First-principles data

## (40-1)-oriented monoclinic In2LaNi2 surface in #12, nonmagnetic calculation
r²SCAN results
surface energy γ: 0.96 J/m2

## trigonal Ca4Nb2O9 in #165
HSE06 results
largest principal value of the lattice thermal conductivity tensor at 300 K (HSE06, phonon BTE): 4.58 W/(m·K)

## Ba2MnZn2As2O2 in I4/mmm
phonons alone in PBEsol, with the spins held in order, at 300 K results
intrinsic (phonon-limited) resistivity ρ at 300 K: 64.43 uOhm cm

## orthorhombic MoNiTi3 in #63
r²SCAN results
ΔH_f: -0.21 eV atom⁻¹

## AlSe in R-3m
a calculation of effective masses (r2SCAN on HSE06+D3's structure, without spin-orbit coupling) results
abs(E_c↑ − E_c↓): 0.00 eV
interband spacing to the next-higher band at the electron band edge: 1.35 eV
minimum energy spacing between the highest and second-highest valence bands near the band edge: 1.51 eV
m_h* along the lightest direction: 0.19 mₑ
largest principal effective mass of holes: 2.57 mₑ
splitting between the spin-up and spin-down valence band maxima: 0.00 eV

## Dy2Hg3 in P21/m
anisotropic Eliashberg theory in r2SCAN results
superconducting transition temperature from anisotropic Eliashberg theory with the r2SCAN functional: 0.3 K

## CsCl-type CdSc
r²SCAN results
ρ(300 K): 18.3 uOhm cm

## monoclinic ZrW2O8 (zirconium tungstate) in #15
r2SCAN+rVV10 results
volume per atom: 12.7 A^3/atom
experimental value: ZrW2O8 (P213): volume 17.44 Å³/atom (diffraction)

## orthorhombic AgSr3 in #63
r²SCAN results
theoretical density: 3.56 g/cm³
E_hull (compound itself excluded from the hull): 6 meV atom⁻¹
cohesion energy: 2.21 eV atom⁻¹
total DOS at the Fermi energy: 1.03 per eV per atom

## tetragonal BaP2Sn2 in #105
r²SCAN results
theoretical density: 4.79 g/cm³
E_hull (compound itself excluded from the hull): 58 meV atom⁻¹
cohesion energy: 3.62 eV atom⁻¹

## (010)-oriented orthorhombic Ba3Nb16O23 surface in #65
r²SCAN results
surface energy γ: 0.83 J/m2

## orthorhombic GeSe (germanium(II) selenide) in #63
HSE06 results
computed minimum direct energy gap: 1.13 eV
experimental value: GeSe (Pnma): smallest direct gap 1.15 eV (single crystal, room-temperature absorption)

## monoclinic O4ScY in #8
r²SCAN results
r2SCAN-BTE phonon thermal conductivity at 300 K, maximised over all directions: 13.73 W/(m·K)
r2SCAN isotope effect P = (κ_pure − κ_nat)/κ_nat on the lattice thermal conductivity at 300 K: 0.04 %

## Li6MgAl2 in Pnnm
r²SCAN results
modulus of rigidity (G): 16 GPa
Young's modulus: 39 GPa

## Pb3TiO5 in P21
harmonic phonons in HSE06 (as a correction to r2SCAN's) results
average vibrational frequency calculated with the HSE06 hybrid functional: 271 cm-1
zero-point vibrational energy calculated with HSE06: 50.4 meV atom⁻¹
lowest phonon frequency at cell-doubling wavevectors (HSE06, negative if imaginary): 19 cm-1
highest HSE06 phonon frequency: 791 cm-1
Ti mean force constant ⟨F⟩ from HSE06: 549 N/m
average vibrational frequency of Ti (HSE06): 376 cm-1

## orthorhombic BiMn2O6P in #62
r2SCAN+U results
ΔH_f: -2.16 eV atom⁻¹

## triclinic Bi3O7Sb in #2
r²SCAN results
volume per atom: 15.0 A^3/atom
experimental value: volume 14.88 Å³/atom (diffraction)

## cubic CaCu3O4 in #223
r2SCAN+U results
compression modulus: 166 GPa

## CsCl-type TcTi
r²SCAN results
compression modulus: 217 GPa

## tetragonal AgHg2InTe4 in #121
r2SCAN+rVV10 results
theoretical density: 6.89 g/cm³
E_hull (compound itself excluded from the hull): 0 meV atom⁻¹
cohesion energy: 2.39 eV atom⁻¹

## monoclinic Br8CuMn3 in #12
HSE06 results
computed minimum direct energy gap: 0.93 eV

## orthorhombic CuGaLa2 in #38
r²SCAN results
modulus of rigidity (G): 19 GPa
Young's modulus: 50 GPa

## (100)-oriented orthorhombic barium diiodide surface
r2SCAN+rVV10 results
surface energy γ: 0.32 J/m2

## Mg4Pt2GaGe in P-6m2
r2SCAN, for the best-conducting or the mean polarisation results
remark: above a zero of ε1 at 3.39 eV that is too damped to count
lowest plasmon energy ħω_p (highest-conductivity or averaged polarization): 14.85 eV